Calculated properties

MACE-MPA-0 (machine-learned potential) run on AgCu2O4 [Imma] finished: volume = 13 Å³/atom
PET-OMAD-S (machine-learned potential) run on HfNbCSn [#164] finished: lowest optical phonon at the zone centre (negative if imaginary) = 58.80 cm⁻¹
r2SCAN+D3(BJ) run on WMoSSe3 [#11], external pressure of 0.5 GPa finished: volume = 20 Å³/atom
PET-OMat-S (machine-learned potential) run on AlWMo2Co12 [#187] finished: formation energy = -0.1 eV/atom
PBEsol run on Ag2HfSe3 [#12] finished: volume = 23 Å³/atom
r2SCAN run on Mo2Cr2C3 [#12], using the Ti2Cr2C3 cell parameters finished: mean distance to the nearest neighbour = 1.989 Å, mean distance from the Mo site to its 5 nearest neighbours = 2.151 Å
r2SCAN+D3(BJ) run on As2S2Se [#166], under biaxial strain of -0.75% in the (0001) plane finished: hole mass (harmonic mean over directions) = 0.434 m_e, energy relative to the unstrained cell = 1.153 meV/atom, mean in-plane stress, positive in tension = -1.132 GPa
MS1 run on Zr3Co2Cu3 [#189] finished: density of states within about 0.2 eV of the Fermi level = 0.895 states/eV per atom
PBEsol run on Hf4CoGa [P4/mcc] (remark: without LO-TO splitting) finished: highest zone-center phonon = 229 cm-1
HSE06 run on TlScO2 [#46] finished: formation energy = -2.4 eV/atom
HSE06 run on La5AgS8 [I-4] finished: electron effective mass = 0.70 m_e
r2SCAN run on Mg4SnTe4Se [Cm] finished: hole mass (harmonic mean over directions) = 1.152 m_e
TASK run on Sr2ZrO2Te2 [#139] finished: electron effective mass = 0.59 m_e
optB88-vdW run on CuGe4Se3Te2 [#107], external pressure of 1 GPa finished: volume = 24 Å³/atom
PBEsol+DMFT run on CrHfCN [#119] finished: largest lasting moment of a d shell in the paramagnet = 2.854 μB, largest instantaneous moment of a d shell = 3.149 μB
r2SCAN run on TaNb2Mo2W6 [Cm] finished: shortest distance from Mo to its first shell of neighbours = 2.732 Å, longest distance from Mo to its first shell of neighbours = 2.793 Å
MACE-MPA-0 (machine-learned potential) run on MnPd3Ag4 [#71] (remark: without LO-TO splitting) finished: highest zone-center phonon = 186 cm-1
HSE06 run on Fe3Pt8 [#12] finished: calculated band gap = 0.0 eV
optB88-vdW run on TaSi [#65] finished: volume = 16 Å³/atom
PBEsol run on LiYCu4 [#216] finished: formation energy = -0.2 eV/atom
LDA run on YBr3 [#148] finished: bulk modulus = 14 GPa
PBEsol run on BaVNiP2 [I-4m2], +2% biaxial strain in the (001) plane finished: magnetic moment = 0.2 μB/atom
mBJ run on KAg3CdC6N6 [#149], under biaxial strain of +1% in the (0001) plane finished: calculated smallest direct gap = 3.204 eV
vdW-DF2 run on YOBr [#129] finished: volume = 22 Å³/atom
HSE06+D3 run on Br [#64], external pressure of 2 GPa finished: lattice constant a = 6.587 Å, lattice constant b = 4.180 Å, lattice constant c = 8.540 Å, density = 4.514 g/cm³, mean distance to the nearest neighbour = 2.308 Å, shortest distance from Br to its first shell of neighbours = 2.308 Å [lab value: Br (Cmce): a = 6.657, b = 4.554, c = 8.707 Å (170 K, diffraction, on the paper's own axes); Br2 (orthorhombic, Cmce) at ambient pressure: density 4.05 g/cm³ (123 K)]
WC run on PtCu2Al3 [#164] finished: density of states within about 0.2 eV of the Fermi level = 0.236 states/eV per atom
rev-vdW-DF2 run on RbAu2PSe4 [#23], under biaxial strain of +1.5% in the (001) plane finished: calculated band gap = 1.2 eV
r2SCAN run on delafossite YCuO2 [#166] (remark: doubtful) finished: hole mass (harmonic mean over directions) = 3.046 m_e
LDA run on Na3TeF [Pm-3m], +1.5% biaxial strain in the (001) plane, other dimensions held finished: electron effective mass = 0.22 m_e
PBEsol run on MgCd2Zn2O5 [#119] finished: volume = 13 Å³/atom
N12 run on Na2AlH5 [#123] finished: elastic constant C13 = 9.48 GPa, elastic constant C33 = 90.84 GPa, elastic constant C44 = 4.82 GPa, Poisson's ratio (Hill average) = 0.319
r2SCAN run on AlBiTe [#62] finished: median energy of the optical transitions = 3.620 eV